DFT results

With PET-OMat-S+D3(BJ) (machine-learned potential), we obtain for orthorhombic ZnGaAlO$_{4}$ (Imma) a mean atomic volume of 10 Å³ per atom.

Calculations on W with WC yield a DOS within ~0.2 eV of E$_{F}$ of 0.467 states/eV per atom and an average Fermi velocity of 8.261 10⁵ m/s.

With PET-OMat-S+D3(BJ) (machine-learned potential), we obtain for tetragonal ordered ZnS$_{0.25}$Se$_{0.25}$Te$_{0.5}$ (P$\bar{4}$2m) a polycrystalline shear modulus in the Voigt-Reuss-Hill approximation of 24.52 GPa, a Hill-averaged Young's modulus of 64.18 GPa, a stiffness matrix element C11 of 76.17 GPa, a stiffness matrix element C12 of 47.46 GPa, a stiffness matrix element C13 of 45.29 GPa and a stiffness matrix element C33 of 75.57 GPa.

With DFT-PBE, we obtain for rock-salt SnSe a speed of sound (longitudinal, polycrystalline) of 3.838 km s⁻¹, an aggregate shear-wave velocity V$_{S}$ of 2.211 km s⁻¹ and a θ$_{D}$ from the mean sound velocity of 241.2 K. When SnSe (Pnma) is measured, the transverse speed of sound is 1250 m/s (ultrasonic pulse echo). When SnSe (orthorhombic, Pnma) is measured, the Debye temperature is 210 K (80 K). When SnSe (α, Pnma) is measured, the longitudinal speed of sound is 2717 m/s, or 2.717 km/s.

With WC, we obtain for Na2Zn2CSe (P4mm) (remark: doubtful: it includes the strain energy of another functional's geometry) a formation energy from the elements of 0.0 eV/atom.

With AM05+U, we obtain for orthorhombic MnAl$_{2}$Te$_{4}$ (Fmm2) (-1.6% biaxial strain parallel to (001)) a net magnetic moment μ of 0.0 Bohr magnetons per atom.

With DFT-PBEsol, we obtain for Li8PbO6 (R-3) (remark: without LO-TO splitting) a highest phonon wavenumber at q = 0 (without LO–TO splitting) of 610 cm^-1.

Calculations on Ni3Cu (I4/mmm) (-1.5% uniaxial strain along [110]) with DFT-PBE yield a cell parameter a of 3.521 Å, a c of 7.137 Å, a density of 8.998 g/cc, a mean NN distance of 2.471 Å, a minimum first-shell distance around Ni of 2.471 Å and a maximum first-shell bond length around nickel of 2.507 Å.

With DFT-PBEsol, we obtain for tetragonal BaPbIrO$_{4}$ (I4mm) a DOS within ~0.2 eV of E$_{F}$ of 0.464 states/eV per atom.

With rVV10, we obtain for rhombohedral SnTe (R$\bar{3}$m) (fixed GeTe cell) a polycrystalline shear modulus in the Voigt-Reuss-Hill approximation of 30.88 GPa, a Hill-averaged Young's modulus of 80.71 GPa, a ν$_{H}$ of 0.307, a speed of sound (longitudinal, polycrystalline) of 3.990 km s⁻¹, an aggregate shear-wave velocity V$_{S}$ of 2.105 km s⁻¹ and a θ$_{D}$ from the mean sound velocity of 227.2 K. Experimentally, unstrained SnTe (Fm-3m) has a shear modulus of 19.7 GPa (ultrasonic pulse echo), a Young's modulus of 51.2 GPa (ultrasonic pulse echo), a Poisson's ratio of 0.267 (isotropic average of measured elastic constants), a longitudinal speed of sound of 3250 m/s (ultrasonic pulse echo), a transverse speed of sound of 1838 m/s, or 1.838 km/s and a Debye temperature of 130 K (approximate).

Calculations on cubic ordered Zn$_{0.5}$Cd$_{0.5}$Ga$_{2}$O$_{4}$ (F$\bar{4}$3m) (-3% biaxial strain parallel to (001)) with GFN1-xTB (tight binding) yield a mean atomic volume of 12 Å³ per atom.

Calculations on InGaAl2N4 (P3m1) with DFT-r2SCAN yield a lowest Γ-point phonon frequency excluding acoustic modes (imaginary reported as negative) of 86.98 cm^-1.

With DFT-PBE, we obtain for triclinic ordered In$_{1.25}$Ga$_{0.75}$O$_{3}$ (P1) (+2% (001) biaxial strain, out-of-plane dimension fixed) a conduction-band effective mass of 0.12 m₀.

With DFT-PBEsol, we obtain for C14 TaMn$_{2}$ (+1.6% biaxial strain parallel to (0001)) a lowest Γ-point phonon frequency excluding acoustic modes (imaginary reported as negative) of 70.15 cm^-1.

With PBE+D3(BJ), we obtain for trigonal AuInS$_{2}$ (P3m1) a mean atomic volume of 25 Å³ per atom.

With DFT-r2SCAN, we obtain for Mo (at 4.5 GPa) a calculated band gap of 0.0 eV. Experimentally, Mo (Im-3m) at ambient pressure has a band gap of 0 eV (a metal, no gap).